Calculated properties

* SnSeTe, sheet, +1.2% biaxial strain in its plane: DFT-LDA wavenumber of the lowest-lying optical phonon at the Brillouin zone centre (negative if imaginary) 82.14 1/cm
* Tl2NiAsO4 [P21]: PBE+U net magnetic moment μ 0.12 Bohr magnetons per atom
* ordered TaWSe2.5Te1.5 [No. 156]: PBE+D3(BJ) (remark: doubtful: the average over energy may be far from the value at the Fermi level itself, and can even change the other way) density of electronic states g(E) within roughly 0.4 eV on either side of the Fermi level 0.439 states/eV per atom
* sulvanite Cu3NbS4 [P-43m], +2% uniaxial strain along [001]: AM05+U V/N 20.7 Å³ per atom [experiment: unstrained Cu3NbS4 (P-43m): volume = 20.80 Å³/atom (294 K, diffraction)]
* ordered Mg0.25Cd0.25Zn0.5O [No. 156], P3m1 order with 30% unlike pairs: RPBE computed energy band gap 0.51 eV
* Ge2C3 [No. 166], at 3 GPa: rVV10 cell length a 2.885 angstrom, unit-cell edge length c 46.86 angstrom, mass density 5.349 g/cm³, average nearest-neighbor distance 1.784 angstrom, shortest bond length from Ge to its first coordination sphere 1.923 angstrom, maximum distance from Ge to its first-shell neighbors 2.537 angstrom
* ZrSnS2Se2 [P3m1], on the lattice of TiSnS2Se2: PBE+D3(BJ) average nearest-neighbor distance 2.585 angstrom, average Zr-site bond length (6 nearest neighbors) 2.599 angstrom
* Mo2HfCN2 [No. 156]: PET-OMAD-S (machine-learned potential) V/N 10.5 Å³ per atom